Calculations on ZnLaPtAu [R3m, No. 160] (at the lattice parameters of MgLaPtAu) with PBEsol yield a basal-plane resistivity scaling figure of merit (ρ0λ) of 13.17 10⁻¹⁶ Ω m² and an out-of-plane (c-axis) ρλ product of 25.01 10⁻¹⁶ Ω m². With LDA, we obtain for scheelite-type CaMoO4 [I41/a, No. 88] an average volume per atom of 12 Å³ per atom. Experimentally, it has a volume of 12.99 Å³/atom (298 K, diffraction). With HSE06, we obtain for SrPt3Cu2 [P6/mmm] a lowest zone-center optical phonon frequency (negative if imaginary) of 66.38 cm⁻¹. Calculations on ZnSnF6 [P312, No. 149] with PBEsol yield a me* of 0.49 mₑ.